{"compound": "Co2PtSi2", "system": "thin film exposing the (100) face, slab thickness of about 13 Å, indexed in the ordered cell, Co atoms nearest the surface replaced with Ni", "method": "DFT-PBEsol", "WF [eV]": 5.07}
{"compound": "SrPtAs", "system": "thin film exposing the (11-20) face, slab thickness of about 11 Å, indexed in the ordered cell, Sr atoms nearest the surface replaced with Ba", "method": "DFT (LDA)", "WF [eV]": 3.53}
{"compound": "Sr2NiCu(10-10) surface", "space_group": "P63/mmc, No. 194", "system": "3.6 Å thick layer", "method": "r2SCAN+rVV10", "WF [eV]": 3.20}
{"compound": "TaRu5Si4", "system": "(101) film, about 9 Å thick (on the ordered crystal's own axes)", "method": "hybrid DFT (HSE06)", "WF [eV]": 4.50}
{"compound": "Ti2MoNi(1 1 0) surface", "space_group": "P4/mmm, No. 123", "system": "8.7 Å thick layer", "method": "DFT (r2SCAN)", "WF [eV]": 4.29}
{"compound": "La4YIn5(1 1 0) surface", "space_group": "P4/mmm, No. 123", "system": "8.1 Å thick layer", "method": "r2SCAN+D3(BJ)+SOC", "remark": "doubtful: the cell's symmetry or starting geometry may have kept it from a lower structure", "WF [eV]": 3.36}
{"compound": "Y2NiZn", "system": "thin film exposing the (110) face, t ≈ 10 Å, outermost Y atoms replaced with Sc", "method": "DFT-PBEsol", "WF [eV]": 3.58}
{"compound": "YAu", "system": "thin film exposing the (100) face, ~11 Å thick", "method": "DFT (LDA)", "WF [eV]": 2.98}
{"compound": "TaNb2Mo3", "space_group": "Cmmm", "system": "(010) surface, 4.6 Å film", "method": "DFT (r2SCAN)", "WF [eV]": 4.60}
{"compound": "Ca6Pd5Ag(0 1 0) surface", "space_group": "Cmmm, No. 65", "system": "7.4 Å thick layer", "method": "DFT (LDA)", "WF [eV]": 2.75}
{"compound": "Y5CuGa4(1 0 1) surface", "space_group": "P4/mmm, No. 123", "system": "3.4 Å thick layer", "method": "r2SCAN+SOC", "WF [eV]": 3.50}
{"compound": "L12 TiPt3(3 1 1) surface", "system": "4.7 Å thick layer", "experiment": "TiPt3 (Pm-3m): work function 5.02 eV (single crystal, (111) face, ultraviolet photoelectron spectroscopy)", "method": "hybrid DFT (HSE06)", "WF [eV]": 4.88}
{"compound": "Ca4Pt3(0001) surface", "space_group": "R-3m, No. 166", "system": "7.9 Å thick layer", "method": "DFT (r2SCAN)", "WF [eV]": 2.45}
{"compound": "TiCo", "system": "thin film exposing the (001) face, t ≈ 8 Å, outermost Co atoms replaced with Ni", "method": "DFT (r2SCAN)", "WF [eV]": 4.25}
{"compound": "RhCo5Ni2", "space_group": "Pmmn", "system": "(100) surface, 10.1 Å film", "method": "vdW-DF2", "WF [eV]": 4.97}
{"compound": "CaCo4Sn6(0 0 1) surface", "space_group": "I-42m, No. 121", "system": "4.6 Å thick layer", "method": "DFT-PBEsol", "WF [eV]": 4.61}
{"compound": "PdAu4Ag3", "system": "(100) film, about 10 Å thick ({110} on the underlying tetragonal axes), with Cu for the outermost Ag", "method": "HISS", "WF [eV]": 4.86}
{"compound": "Mg3La3Au2In(10-10) surface", "space_group": "P-62m, No. 189", "system": "13.1 Å thick layer", "method": "hybrid DFT (HSE06)", "WF [eV]": 2.84}
{"compound": "MgPdAuZn(1 1 0) surface", "space_group": "F-43m, No. 216", "system": "8.8 Å thick layer", "method": "r2SCAN+SOC", "WF [eV]": 4.34}
{"compound": "Zr2Ag3(1 0 0) surface", "space_group": "P4/nmm, No. 129", "system": "7.0 Å thick layer", "method": "hybrid DFT (HSE06)", "WF [eV]": 3.57}
{"compound": "V7Si(1 0 0) surface", "space_group": "I4/mmm, No. 139", "system": "4.2 Å thick layer", "method": "DFT (r2SCAN)", "WF [eV]": 4.45}
{"compound": "Sc5GeS5", "system": "thin film exposing the (100) face, slab thickness of about 11 Å, indexed in the ordered cell, Sc atoms nearest the surface replaced with In", "method": "hybrid DFT (HSE06)", "remark": "doubtful", "WF [eV]": 5.34}
{"compound": "LaAuCu2", "system": "thin film exposing the (11-20) face, ~9 Å thick, indexed on the ordered crystal's axes", "method": "EV93", "WF [eV]": 3.16}
{"compound": "La3PdSn3Ge2", "space_group": "P-62m", "system": "(10-10) surface, 6.6 Å film", "method": "BEEF-vdW", "WF [eV]": 2.78}